{"formula": "trigonal MgO (magnesia)", "sg": "P3m1, #156", "xc": "rigid-ion Morse (force field)", "remark": "without LO-TO splitting", "highest Γ-point phonon frequency [cm-1]": 699, "experiment": "MgO (rocksalt, Fm-3m): highest zone-centre phonon = 396 cm⁻¹ (single crystal, 300 K, infrared spectroscopic ellipsometry)"}
{"formula": "trigonal GaSbNP", "sg": "P3m1, #156", "xc": "r2SCAN", "remark": "without LO-TO splitting", "highest Γ-point phonon frequency [cm-1]": 581}
{"formula": "monoclinic Ag2Ga2SeSTe2", "sg": "C2, #5", "xc": "MACE-MPA-0 (machine-learned potential)", "remark": "without LO-TO splitting", "highest Γ-point phonon frequency [cm-1]": 280}
{"formula": "tetragonal Ag2ZnPbS4", "sg": "I-4, #82", "xc": "PBEsol+D3(BJ)", "remark": "without LO-TO splitting", "highest Γ-point phonon frequency [cm-1]": 317}
{"formula": "hexagonal NaIrTe2", "sg": "P63/mmc, #194", "case": "+0.75% isotropic strain within the (0001) plane", "xc": "r2SCAN", "remark": "without LO-TO splitting", "highest Γ-point phonon frequency [cm-1]": 177}
{"formula": "tetragonal Ta3W2Ti", "sg": "P4/mmm, #123", "xc": "PET-OMat-S (machine-learned potential)", "remark": "without LO-TO splitting", "highest Γ-point phonon frequency [cm-1]": 213}
{"formula": "monoclinic Mg3Pd6Ag2Au", "sg": "C2/m, #12", "case": "-0.8% isotropic strain within the (001) plane", "xc": "EAM (force field)", "remark": "doubtful: it relaxed to a cell whose proportions differ from the given one's by over 8%; without LO-TO splitting", "highest Γ-point phonon frequency [cm-1]": 348}
{"formula": "trigonal InGaTe2", "sg": "P3m1, #156", "case": "+2.4% biaxial (0001) strain at constant perpendicular cell length", "xc": "rVV10", "remark": "without LO-TO splitting", "highest Γ-point phonon frequency [cm-1]": 218}